DFT results

According to GGA-PBEsol, HfNb2N3 in P4/mmm (at 3 GPa) has a D(E) averaged from about 0.4 eV below to about 0.4 eV above E<sub>F</sub> of 0.430 states/eV per atom.
At the PET-OMat-S (machine-learned potential) level, ordered Zr<sub>0.5</sub>Ti<sub>0.5</sub>Si in Pmn2<sub>1</sub> (-2% biaxial strain parallel to (010)) shows a strain energy of 11.27 meV per atom and a ⟨σ<sub>∥</sub>⟩ (tension positive) of -5.510 GPa.
According to GGA-PBEsol, tetragonal lead titanium oxide in P4mm has an a of 3.875 angstrom, a length of lattice vector c of 4.190 angstrom, a mass per unit volume of 7.997 g cm⁻³, an average nearest-neighbor distance of 1.999 angstrom and a shortest interatomic distance involving Pb of 2.509 angstrom. In experiments on it, a = 3.895, c = 4.171 Å (90 K, diffraction) and the density is 7.9 g/cm³ (single crystal).
According to r²SCAN, ordered Mg<sub>0.4</sub>Zn<sub>0.6</sub>O in I-4m2 (uniaxial [001] strain of +1.5%) has a calculated minimum direct energy gap of 1.873 eV. Measurements on Mg0.4Zn0.6O (alloy, wurtzite, P63mc) find an optical gap of 4.35 eV (film, 298 K, direct-gap plot, excitonic edge, barrier layer, optical transmittance).
According to GGA-PBEsol, ordered Mg<sub>0.25</sub>Cd<sub>0.5</sub>Zn<sub>0.25</sub>S in P3m1 (uniaxial [11-20] strain of +1.6%) has an electron effective mass m* of 0.17 m_0.
At the PBE+D3(BJ) level, TiVS<sub>2</sub>Te<sub>2</sub> in P3m1 (constrained to the MoVS<sub>2</sub>Te<sub>2</sub> lattice) shows a D(E) averaged from about 0.2 eV below to about 0.2 eV above E<sub>F</sub> of 0.746 states/eV per atom, a spin polarisation in the vicinity of the Fermi level of -28.09 % and a largest atomic spin magnetic moment of 0.520 Bohr magnetons.
According to DFT-LDA, a nanosheet of NbMoS<sub>2</sub>Se<sub>2</sub> has a work function φ of 6.05 eV.
According to HSE, Bi<sub>5</sub>AsSe<sub>3</sub>Te<sub>3</sub> in P3m1 (+3% biaxial strain parallel to (0001)) (remark: doubtful: the k-points may have missed a band edge, or a crossing of bands) has a calculated minimum direct energy gap of 0.388 eV.
According to PET-OMAD-S (machine-learned potential), InAl<sub>5</sub>P<sub>6</sub> in Cm (remark: without LO-TO splitting) has an ω<sub>max</sub>(Γ) of 439 1/cm.
At the GGA-PBE level, Cu<sub>2</sub>ScGaO<sub>4</sub> in P-3m1 shows a mass per unit volume of 5.204 g cm⁻³, an average nearest-neighbor distance of 1.908 angstrom, an a of 3.129 angstrom, a length of lattice vector c of 11.51 angstrom and an average of the 6 shortest interatomic distances from the Sc site of 2.097 angstrom.
At the rev-vdW-DF2 level, Hf<sub>8</sub>C<sub>5</sub> in R-3m (-2% biaxial strain parallel to (0001)) shows a D(E) averaged from about 0.4 eV below to about 0.4 eV above E<sub>F</sub> of 0.395 states/eV per atom.
According to LDA (VWN), SnPtSe<sub>4</sub> in C2/m has a total DOS at the Fermi energy of 0.132 states/eV per atom.
According to optB88-vdW, ordered Sn<sub>0.25</sub>Ge<sub>0.25</sub>Si<sub>0.5</sub>O<sub>2</sub> in Imm2 (uniaxial [010] strain of +1.5%) has a harmonic average of the effective mass of holes over crystal directions of 1.523 m_0, a strain energy of 2.418 meV per atom and a uniaxial normal stress (compression negative) of 5.247 GPa.
According to GGA-PBEsol, HoPtBi in P4<sub>2</sub>/mmc has a volume of 25.5 Å³/atom.
At the DFT-LDA level, ordered MgSi<sub>0.5</sub>Ge<sub>0.5</sub>O<sub>3</sub> in R3 (+0.5% biaxial strain parallel to (0001)) shows a wavenumber of the lowest-lying optical phonon at the Brillouin zone centre (negative if imaginary) of 249.7 1/cm, an average ε<sub>∞</sub> of 3.369, a mean long-wavelength refractive index of 1.835 and a birefringence (n<sub>e</sub> − n<sub>o</sub>) of -0.080.
At the RPBE level, InAl<sub>6</sub>Sb<sub>7</sub> in R3m shows a calculated minimum direct energy gap of 0.660 eV.
At the r²SCAN level, ZrTa<sub>3</sub>Nb<sub>4</sub>N<sub>8</sub> in P3m1 (-0.5% biaxial strain parallel to (0001)) shows a volume of 10.7 Å³/atom.
According to GGA-PBE, Ta3SbS10 in P4mm has a D(E) averaged from about 0.4 eV below to about 0.4 eV above E<sub>F</sub> of 0.290 states/eV per atom.
At the r²SCAN level, Ge2SeTe in P4/mmm (at 1.5 GPa) shows an elastic stiffness c44 of 30.54 GPa, an isotropic Poisson ratio (VRH) of 0.192, a longitudinal wave velocity of the polycrystalline aggregate of 4.575 km/s, a transverse elastic wave velocity in the polycrystal of 2.824 km/s and an elastic Debye temperature θ<sub>D</sub> of 322.0 K.
At the SevenNet-l3i5 (machine-learned potential) level, YInAlN<sub>3</sub> in P2<sub>1</sub> shows a volume of 14.6 Å³/atom.
According to PET-OMAD-S (machine-learned potential), BAlN<sub>2</sub> in P-4m2 (-0.5% biaxial strain parallel to (001)) has a volume of 8.0 Å³/atom.
At the r²SCAN level, BaAu4P2 in R-3m shows a D(E) averaged from about 0.2 eV below to about 0.2 eV above E<sub>F</sub> of 0.193 states/eV per atom.
At the GGA-PBEsol level, LaNi<sub>2</sub>Ge<sub>2</sub> in I4/mmm shows a volume of 16.9 Å³/atom.
According to GGA-PBE, tetragonal Sm2TiAlO6 in P4/mmm (at 3 GPa) has a volume of 11.3 Å³/atom.